InMg2AgTe4 (I-4) by DFT-r2SCAN -> magnetic moment per atom 0.0 Bohr magnetons per atom
half-Heusler PtLuSb by DFT-r2SCAN -> cell volume per atom 23 Å³ per atom
TiC/HfO2(1.8 nm)/SiO2(0.7 nm) MOS structure whose oxygen and contact planes respectively contain 3 N and 4 Ta by r2SCAN -> VGS(th) -0.0370 V, log₁₀(J_gate) -2.45 A/cm², number of channel carriers per unit area 11.7 10¹²/cm², effective work function of the gate electrode (Φm,eff) 4.17 eV
Ga2RuTh (Cmcm) by DFT-r2SCAN -> cell volume per atom 19 Å³ per atom
4H polytype of SiC containing 10^20.4 Al dopant atoms/cm³ after 2200 °C growth in a 10^−1 bar hydrogen ambient with anion share 1 followed by annealing at 1200 °C by HSE06 defect energies in mass action (remark: hydrogen from H2 or its compound with the anion, whichever gives it the lower chemical potential) -> log10 of the hole concentration in cm⁻³ 19.55, common logarithm of the solubility per cubic centimeter 20.30, supersaturation of the dopant 0.0991 eV
(001) B19 Mg0.5Cd0.5 surface by DFT-PBE -> surface energy γ 0.5 J/m2
tetragonal InTlSe2, start: r²SCAN by GW (G₀W₀@r2SCAN) -> calculated band-gap energy 1.6 eV; vs observed: band gap 1.2 eV (indirect)
LaLi7P2 (R-3m) by DFT-r2SCAN -> cell volume per atom 18 Å³ per atom
NpO3 (Pnma) by DFT-r2SCAN -> crystal density 6.84 g/cm³, ΔE vs. competing phases 7 meV per atom, crystal binding energy relative to isolated atoms 6.19 eV per atom
Na–O in 25 nm of Al9Ga10In17N36 by HSE06 multiphonon and radiative capture in SRH statistics -> log10 SRH carrier lifetime -7.98 s
(110) Tm2BC2 surface (I4/mmm) by PET-MAD, on a structure that it relaxed and DFT didn't -> MLIP adsorption energy E_ads of N at the MLIP-relaxed geometry 0.04 eV
Mg2EuSb2 (P-3m1) by r2SCAN+rVV10 (remark: the magnetic order is undecided) -> magnetic moment per atom 0.0 Bohr magnetons per atom; vs observed: saturation moment per atom 1.4 μB (trigonal CaAl2Si2-type, single crystal, in a saturating field, 1.8 K, isothermal magnetization up to 5.5 T)
OsAl (Pm-3m), (110) surface by DFT-PBE -> work function Φ 4.9 eV
TlTeF5 (Pnma) by GLLB-SC -> calculated minimum direct gap minus fundamental gap from GLLB-SC 0.33 eV
CuBaN (Cmcm) by DFT-HSE06 -> calculated minimum direct band gap 0.34 eV
NbTlOCl4 (C2) by r2SCAN+rVV10 -> calculated band-gap energy 2.0 eV
Si: silicon with 1 Cu and 2 H added, and 1 Si removed, in charge state −1, structure eef94e by PBEsol -> energy referenced to the starting point -1.97 eV
(0001) Sn2Ir3Th surface (P6/mmm) by r2SCAN+rVV10 -> surface energy γ 1.0 J/m2
La3Tl5 (Cmcm) by DFT-r2SCAN -> ΔEf -0.5 eV per atom
PbFCl-type PbIF by vdW-DF-cx -> magnetic moment per atom 0.0 Bohr magnetons per atom
matlockite-type LaOCl by DFT-r2SCAN -> cell volume per atom 20 Å³ per atom; vs observed: volume 19.46 Å³/atom (diffraction)
CsInZr2O6 (Immm) by DFT-HSE06 -> calculated band-gap energy 5.4 eV
Al3NdC3 (P63/mmc) by a learned potential, on slabs that it relaxed and DFT didn't -> ⟨γ⟩_Wulff (MLIP-relaxed slabs, not DFT-relaxed) 2.00 J/m2, surface area share of the dominant form in the equilibrium morphology (slabs relaxed by ML potential, not DFT) 61 %, flatness of the Wulff polyhedron based on surface slabs relaxed only with a machine-learned force field 1, equilibrium morphology elongation (slabs optimised with an ML potential, not with DFT) 1.06, Wulff particle sphericity Ψ (surface slabs relaxed by a machine-learning force field, not DFT) 0.93
+2%-strained H3C–Si–Si–NH2 dimer configuration by r2SCAN ΔSCF with a full core hole -> shift in 2p binding energy of the Si atom on the left 0.22 eV, Si 2p core-level shift of the right atom 0.55 eV